## tetragonal MgHgSi2P4 (I-4)
MN15-L results
theoretical energy gap: 1.85 eV

## Rb2PdF2Cl2 (Pmm2)
LAK results
theoretical energy gap: 1.91 eV

## rhombohedral Ca2Zn3SSe4 (R3m)
M06-SX results
theoretical energy gap: 2.53 eV

## trigonal Nb5TiCN5 (P3m1)
hybrid DFT (HSE06) results
theoretical energy gap: 0.00 eV

## rhombohedral CAsO3 (R-3m)
MS-B86bl results
theoretical energy gap: 1.56 eV

## tetragonal BeHgS2 (P-4m2)
hybrid DFT (HSE06) results
theoretical energy gap: 1.99 eV

## orthorhombic BaZrO3 (barium zirconate) (Imma), in the SrZrO3 lattice
hybrid DFT (HSE06) results
theoretical energy gap: 4.96 eV
expt.: unstrained BaZrO3 (Pm-3m): band gap 5.02 eV (powder, diffuse reflectance)

## rhombohedral BaS (barium sulfide) (R3m)
sX-LDA results
theoretical energy gap: 2.72 eV
expt.: BaS (rock salt, Fm-3m): band gap 3.8 eV

## orthorhombic Mg3ZnO4 (Pmmm), +2.4% biaxial strain parallel to (001)
hybrid DFT (HSE06) results
theoretical energy gap: 4.63 eV

## cubic Ba3AsCl3 (Pm-3m)
hybrid DFT (HSE06) results
theoretical energy gap: 1.67 eV

## orthorhombic Mg3Zn2Cu (Cmmm)
WC results
theoretical energy gap: 0.00 eV

## orthorhombic CaScCuTe3 (Cmcm)
hybrid DFT (HSE06) results
theoretical energy gap: 0.91 eV